Calculated properties

r²SCAN run on PdSr2O3 (space group C2/c), temperature: 300 finished: r2SCAN BTE lattice thermal conductivity along c at 300 K = 2.28 W/m-K
r²SCAN run on brannerite-type MgV2O6 (space group C2/m), temperature: 300 finished: r2SCAN BTE lattice thermal conductivity along c at 300 K = 4.49 W/m-K
r2SCAN+rVV10 run on CdCu2SiSe4 (space group I-42m), temperature: 300 finished: r2SCAN BTE lattice thermal conductivity along c at 300 K = 2.92 W/m-K
r2SCAN+rVV10 run on ZrSe3 (space group P2_1/m), temperature: 300 finished: r2SCAN BTE lattice thermal conductivity along c at 300 K = 0.98 W/m-K; vs experiment: thermal conductivity = 5.4 W/(m K) (polycrystal, 82% dense, 300 K, PPMS)
r²SCAN run on ordered In0.5Al0.5N (space group P3m1), temperature: 300 finished: r2SCAN BTE lattice thermal conductivity along c at 300 K = 70.35 W/m-K, lattice thermal conductivity enhancement on isotopic purification at 300 K (r2SCAN) = 0.98 %
r2SCAN+rVV10 run on MgIn2GeN4 (space group Pmn21), temperature: 300 finished: r2SCAN BTE lattice thermal conductivity along c at 300 K = 44.26 W/m-K
r²SCAN run on InMg2AgS4 (space group Pmn2_1), temperature: 300 finished: r2SCAN BTE lattice thermal conductivity along c at 300 K = 2.47 W/m-K
r²SCAN run on CaNb2O4 (space group Pbcm), temperature: 300 finished: r2SCAN BTE lattice thermal conductivity along c at 300 K = 4.94 W/m-K